First-principles data

Compound & Symmetry & Functional & Result & lab value \\
\hline
LaZn5 & P6/mmm & DFT-r2SCAN & net spin moment 0.00 μB per atom & - \\
K3Mn2P2F & R-3m & DFT-r2SCAN & crystal density 2.64 g/cm³; energy relative to competing phases 185 meV per atom; cohesive energy E_c 3.15 eV/atom & - \\
RbCuZnS2 & I-4m2 & HSEsol & calculated direct band gap 2.46 eV; crystal density 4.51 g/cm³; energy relative to competing phases -3 meV per atom & RbCuZnS2 (tetragonal): density 4.34 g/cm³ (calculated from X-ray cell) \\
Cs5AuAs2 & R-3m & r2SCAN+rVV10 & crystal density 5.42 g/cm³; energy relative to competing phases -27 meV per atom; cohesive energy E_c 2.30 eV/atom & - \\
Na2BeB2O5 & Fdd2 & DFT-r2SCAN & V/N 11.3 Å³ per atom & Na2BeB2O5 (C2/c): volume 10.51 Å³/atom (293 K, diffraction) \\
Ra2MgUO6 & Fm-3m & DFT-HSE06 & calculated VBM–CBM gap 3.93 eV & - \\
FeSO4 & Cmcm & DFT-PBEsol & maximum magnetic moment on an individual atom 3.32 μB; magnetic polarization J 0.00 T; absolute spin polarisation at the Fermi level 0.0 %; energy gain of the FM state over the most stable alternative spin configuration -19 meV per magnetic atom & ordered moment 4.1 μB (orthorhombic, for Fe, 4.2 K) \\
Ag2ZnSiO4 & Pc & DFT-PBE & V/N 13.5 Å³ per atom & volume 12.98 Å³/atom (diffraction) \\